1. Sc2MoAl2Ga in C2/m: DFT-r2SCAN volume per atom 17.8 Å³/atom
2. WCu2Ag in P4/mmm, on the lattice of WPd2Ag: DFT-r2SCAN electronic DOS in a window of about ±0.2 eV centered on the Fermi energy 0.523 states/eV per atom, average v<sub>F</sub> 4.736 10⁵ m/s, intraband plasma frequency ω<sub>p</sub> (isotropic average) 5.431 eV, intraband plasma frequency ω<sub>p</sub> (E ∥ ab) 6.024 eV, unscreened plasma frequency along c 3.989 eV, mean ρ<sub>0</sub> × λ over crystal directions 11.21 10⁻¹⁶ Ω m²
3. Mg<sub>2</sub>Cd<sub>3</sub>SSe<sub>4</sub> in Imm2, orthorhombic: DFT-HSE06 theoretical minimum direct band gap 2.318 eV
4. CdLaAuGa in F-43m, cubic: DFT (LDA) volume per atom 21.3 Å³/atom
5. InSbS<sub>2</sub>Se in P2<sub>1</sub>/m, monoclinic: PET-OMat-S+D3(BJ) (machine-learned potential) formation energy from the elements -0.38 eV/atom
6. InAl<sub>4</sub>P<sub>4</sub>Sb in R3m, rhombohedral: M08-HX theoretical electronic band gap 2.85 eV
7. B5N3As2 in Imm2: DFT-HSE06 (remark: doubtful: it includes the strain energy of another functional's geometry) formation energy from the elements -0.26 eV/atom
8. Li<sub>2</sub>HgPbTe<sub>4</sub> in I-42m, tetragonal: DFT-HSE06 (remark: doubtful) electron band mass 0.10 m₀
9. HfTi3C2N2 in I4/mmm: rev-vdW-DF2 volume per atom 10.4 Å³/atom
10. ordered AlSb<sub>0.25</sub>P<sub>0.75</sub> in P2<sub>1</sub>, monoclinic: DFT-PBEsol frequency of the lowest Γ-point optical mode (negative values denote imaginary frequencies) 74.06 1/cm
11. Ba<sub>2</sub>Ni<sub>3</sub> in P-3m1, trigonal: HISS theoretical electronic band gap 0.00 eV
12. MgIn<sub>2</sub>GeN<sub>4</sub> in I-42m, tetragonal, under biaxial strain of -0.5% in the (100) plane: DFT-PBEsol frequency of the lowest Γ-point optical mode (negative values denote imaginary frequencies) 138.4 1/cm
13. RbNaNb2O6 in Pm: DFT-PBEsol (remark: doubtful: it relaxed to a cell whose proportions differ from the given one's by over 8%) harmonic mean of the directional hole effective masses 1.517 m₀
14. Mn<sub>3</sub>FeNi<sub>2</sub> in P4/mmm, tetragonal, under biaxial strain of -3% in the (110) plane: DFT-PBEsol magnetic moment 1.89 μB per atom
15. K<sub>3</sub>In<sub>2</sub>I<sub>5</sub> in I4/mmm, tetragonal: DFT-PBEsol theoretical minimum direct band gap 1.535 eV
16. Fr<sub>2</sub>NaGaClF<sub>5</sub> in I4mm, tetragonal: DFT-r2SCAN maximum zone-centre phonon frequency ω<sub>max</sub> of the modelled cell 482.2 1/cm
17. TaNbAs<sub>2</sub>P<sub>2</sub> in P1, triclinic: GAM ΔE<sub>mix</sub> vs. Cm TaNbAs<sub>4</sub> and Cm TaNbP<sub>4</sub> 41.33 meV/atom
18. K<sub>2</sub>MnCl<sub>4</sub>Br<sub>2</sub> in I4/mmm, tetragonal, under biaxial strain of -1.2% in the (001) plane: DFT-HSE06 volume per atom 28.0 Å³/atom
19. CsCaH<sub>2</sub>F in P4/mmm, tetragonal: SOGGA formation energy from the elements -1.41 eV/atom
20. BaYPt<sub>2</sub> in Amm2, orthorhombic: r²SCAN+rVV10 (remark: doubtful: it includes the strain energy of another functional's geometry) formation energy from the elements -0.95 eV/atom
21. MgAgCl3 in P-31m: GW (G0W0@r²SCAN) theoretical minimum direct band gap 5.438 eV
22. Cu2Sb-type manganese aluminum germanide in P4/nmm, tetragonal: DFT-r2SCAN (remark: without LO-TO splitting) highest Γ-point phonon frequency 344 1/cm
23. La2O3 in Pnma: DFT-r2SCAN (remark: without LO-TO splitting) highest Γ-point phonon frequency 534 1/cm; vs lab value: La2O3 (P-3m1): highest zone-centre phonon 408 cm⁻¹ (single crystal, Raman spectroscopy)
24. BaSrAl4 in F-43m: DFT-PBEsol electronic DOS in a window of about ±0.2 eV centered on the Fermi energy 0.542 states/eV per atom, intraband plasma frequency ω<sub>p</sub> (isotropic average) 4.725 eV, mean ρ<sub>0</sub> × λ over crystal directions 14.37 10⁻¹⁶ Ω m²
25. Ba<sub>4</sub>Cd<sub>2</sub>Sb<sub>3</sub>P in Cm, monoclinic, using the Ba<sub>4</sub>Zn<sub>2</sub>Sb<sub>3</sub>P cell parameters: PET-MAD-S 1.6 (machine-learned potential) (remark: without LO-TO splitting) highest Γ-point phonon frequency 247 1/cm
26. ordered InP<sub>0.8</sub>Sb<sub>0.2</sub> in Imm2, orthorhombic, under biaxial strain of -2.4% in the (100) plane: GFN1-xTB (tight binding) energy relative to the unstrained structure 9.589 meV/atom, half-trace of the in-plane stress tensor (compression negative) -2.274 GPa
27. SiS2-type beryllium dichloride: HSE06+D3(BJ) theoretical minimum direct band gap 8.073 eV
28. orthorhombic tritantalum pentanitride: DFT-PBEsol formation energy from the elements -1.15 eV/atom; vs lab value: formation enthalpy -849.8 kJ/mol (powder, high-temperature oxide melt drop solution calorimetry)
29. CaPdGa<sub>6</sub> in P4/mmm, tetragonal: MS-PBEl (remark: doubtful: the cell isn't fully relaxed) electronic DOS in a window of about ±0.2 eV centered on the Fermi energy 0.261 states/eV per atom
30. wurtzite magnesium telluride in P6<sub>3</sub>mc, hexagonal: B3LYP theoretical minimum direct band gap 3.755 eV; vs lab value: band gap 3.49 eV (β, wurtzite, direct)
31. AuCoP in P4/nmm, on the lattice of RhCoP: PBEsol+DMFT largest local d moment surviving at long times in the paramagnet 0.098 Bohr magnetons, maximum instantaneous local moment of a d shell 1.319 Bohr magnetons, ratio of the quasiparticle effective mass to the band mass 1.148
32. SnGeSi4 in Imm2: DFT-PBEsol formation energy from the elements 0.09 eV/atom